Calculated properties

rhombohedral VNbCP (R3m, No. 160)
functional: r2SCAN meta-GGA
volume: 12.7 Å³ per atom

monoclinic calcium zirconium cobalt silicide CaZrCo4Si4 (C2/m, No. 12), -0.75% uniaxial strain along [010]
functional: DFT (PBEsol)
volume: 13.7 Å³ per atom

rhombohedral lutetium aluminum oxide LuAl3O6 (R3, No. 146)
functional: DFT (PBE)
volume: 9.8 Å³ per atom

monoclinic Co2Ni2SiGe3 (Pm, No. 6), +0.8% biaxial strain in the (001) plane
functional: DFT-LDA
volume: 12.3 Å³ per atom

trigonal Zr2CN (P3m1, No. 156)
functional: DFT (PBE)
volume: 12.6 Å³ per atom

V4Ru3Cu9 (P-6m2)
functional: DFT (PBE)
volume: 13.1 Å³ per atom

NbVO5 (Cm), -3.6% biaxial strain in the (001) plane
functional: PET-MAD-S 1.6 (machine-learned potential)
volume: 13.0 Å³ per atom

tetragonal intermetallic Tm12Fe3In2 (I4/mmm, No. 139)
functional: DFT (PBE)
volume: 25.3 Å³ per atom

tetragonal strontium nitride SrN2 (I4/mmm, No. 139)
functional: DFT (PBE)
volume: 15.6 Å³ per atom

tetragonal manganese copper fluoride Mn3CuF8 (P-42m, No. 111)
functional: DFT (PBEsol)
volume: 11.3 Å³ per atom

tetragonal lanthanum nickel vanadium oxide La2NiVO6 (P4/mmm, No. 123)
functional: MACE-MPA-0 (machine-learned potential)
volume: 12.1 Å³ per atom

hexagonal InB5N6 (P-62m, No. 189)
functional: rev-vdW-DF2
volume: 10.1 Å³ per atom

orthorhombic ordered Ga0.2Al0.8As (Imm2, No. 44), +0.5% uniaxial strain along [001]
functional: DFT (PBE)
volume: 23.8 Å³ per atom

tetragonal Pt2NBr (P-4m2, No. 115)
functional: DFT (PBEsol)
volume: 16.2 Å³ per atom

Sc2InAlO6 (R3)
functional: r2SCAN meta-GGA
volume: 11.1 Å³ per atom

MgNi3O4 (R-3m), -1.2% biaxial strain in the (11-20) plane
functional: rigid-ion Morse (force field)
volume: 9.1 Å³ per atom

Nb2TiVO8 (Cm), -0.75% uniaxial strain along [001]
functional: DFT-LDA
volume: 12.2 Å³ per atom

monoclinic ordered Hf0.5Ti0.5N (C2/m, No. 12)
functional: DFT (PBEsol)
volume: 10.4 Å³ per atom

orthorhombic manganese cobalt phosphide MnCoP (Pnma, No. 62), -0.5% biaxial strain in the (100) plane
functional: DFT (PBEsol)
volume: 10.8 Å³ per atom
measured: unstrained MnCoP (Pnma): volume = 11.68 Å³/atom (diffraction)

Fe3PtPd2 (P4/mmm)
functional: PET-OMat-S (machine-learned potential)
volume: 13.9 Å³ per atom

hexagonal manganese sulfide MnS (P63/mmc, No. 194), at 7.5 GPa
functional: DFT (PBEsol)
volume: 12.2 Å³ per atom
measured: MnS (F-43m) at ambient pressure: volume = 21.95 Å³/atom (diffraction)

orthorhombic hafnium tantalum tungsten nitride HfTaWN3 (Imm2, No. 44)
functional: DFT (PBEsol)
volume: 10.7 Å³ per atom

TaNbC2 (P-6m2), at 5 GPa, started as P3m1
functional: PET-OMat-S (machine-learned potential)
volume: 13.0 Å³ per atom

orthorhombic MnSiN2 (Pna21, No. 33), +1% biaxial strain in the (010) plane
functional: PET-OMat-S (machine-learned potential)
volume: 11.2 Å³ per atom
measured: unstrained MnSiN2 (Pna21): volume = 10.83 Å³/atom (diffraction)